Within DFT-PBEsol, ordered Cd₀.₇₅Zn₀.₂₅S (P4̄3m) (lattice fixed to that of Cd₃ZnSe₄) is found to have a calculated lowest direct bandgap of 0.856 eV.

Pt was studied in SCAN, where its atomic volume equals 14.9 Å³ per atom. Experiment gives it a volume of 15.08 Å³/atom (diffraction).

Within DFT-PBEsol, In₃Ga₂AlN₆ (Cm) is found to have an atomic volume of 13.2 Å³ per atom.

RuPdAl₂ (P4/mmm) was studied in DFT-r2SCAN (remark: doubtful: it includes the strain energy of another functional's geometry), where its ΔEf equals -0.88 eV atom⁻¹.

CuAu-ordered GaP₀.₅As₀.₅ (under uniaxial strain of +1% in the [001] direction, other dimensions fixed) was studied in PBE+D3(BJ), where its calculated band-gap energy equals 0.87 eV. Experiment gives unstrained GaP0.5As0.5 (alloy, F-43m) a band gap of 2.05 eV.

Within DFT-r2SCAN, HgZnS2 (Cm) (-1.5% uniaxial strain along [010]) is found to have a calculated band-gap energy of 0.84 eV.

Fe3Co2O5 (R-3m) (-1.5% uniaxial strain along [0001]) was studied in DFT-PBEsol, where its atomic volume equals 9.4 Å³ per atom.

HfSnS₄ (Pmn2₁) (20 GPa) was studied in revTPSS, where its atomic volume equals 18.4 Å³ per atom.

Within DFT-PBE, Y8MnGa3 (P63mc) is found to have an atomic volume of 25.6 Å³ per atom.

ordered Ni₂Ge₀.₅Si₀.₅ (Pmn2₁) was studied in DFT-PBE, where its average DOS within approximately ±0.4 eV of the Fermi level equals 0.442 states/eV per atom.

Pb2HfSnO6 (P4/mmm) was studied in DFT-PBEsol, where its atomic volume equals 13.7 Å³ per atom.

MgSiN₂ (P3m1) was studied in DFT-PBEsol, where its calculated band-gap energy equals 1.53 eV. In the lab, MgSiN2 (Pna21) shows a band gap of 5.6 eV (X-ray emission and absorption).

TaNb3Se8 (P3m1) was studied in GFN1-xTB (tight binding), where its average DOS within approximately ±0.4 eV of the Fermi level equals 0.984 states/eV per atom.

Within DFT-PBE, Ba₂NaRuO₆ (Fm3̄m) is found to have an elastic tensor component C12 of 48.96 GPa, an elastic tensor component C44 of 36.67 GPa, an isotropic Poisson ratio (VRH) of 0.284, a longitudinal acoustic velocity (polycrystalline average) of 4.895 km s⁻¹, a vt (polycrystal) of 2.688 km s⁻¹ and a θD from the mean sound velocity of 366.4 K.

ScCdInO4 (R3m) (-3% biaxial strain in the (11-20) plane, other dimensions held) was studied in DFT-PBE (remark: doubtful), where its mh* (harmonic average over directions) equals 1.614 m_0.

V₂IrNiSi₂ (R3m) was studied in PET-OMat-S (machine-learned potential), where its elastic tensor component C44 equals 14.69 GPa, its isotropic Poisson ratio (VRH) equals 0.410, its longitudinal acoustic velocity (polycrystalline average) equals 5.172 km s⁻¹, its vt (polycrystal) equals 2.023 km s⁻¹ and its θD from the mean sound velocity equals 276.3 K.